- rock-salt titanium nitride [Fm-3m], +1.5% biaxial strain in the (001) plane: LDA volume 9.3 Å3/atom; vs experiment: unstrained TiN (Fm-3m): volume = 9.49 Å³/atom (diffraction)
- CoPdNi4 [F-43m]: HSE06 (remark: doubtful) volume 12.6 Å3/atom
- L21 VNi2Al: PBEsol volume 11.8 Å3/atom
- CaNb2Ru3 [P4/mmm]: OFR2 volume 17.0 Å3/atom
- ZrInAl2 [I-4m2]: r²SCAN volume 19.0 Å3/atom
- AlSbSiS [P3m1]: MACE-MPA-0+D3(BJ) (machine-learned potential) volume 24.9 Å3/atom
- LuNbSi [P4/nmm]: HSE06 volume 19.8 Å3/atom
- In2O3 [Pbcn], +4.5% biaxial strain in the (001) plane: PBEsol volume 13.0 Å3/atom; vs experiment: unstrained In2O3 (R-3c): volume = 12.61 Å³/atom (diffraction)
- zircon-type bismuth vanadate, +4.5% uniaxial strain along [001]: PET-OMAD-S (machine-learned potential) volume 14.4 Å3/atom; vs experiment: unstrained BiVO4 (I41/amd): volume = 14.63 Å³/atom (diffraction)
- Ba2InO3F [P4/nmm], +1% biaxial strain in the (001) plane: PBEsol volume 17.2 Å3/atom
- Zr2N2Se [P-3m1]: PBEsol volume 15.0 Å3/atom
- Rb2Cu2SeTe [P-6m2]: HSE06 volume 29.5 Å3/atom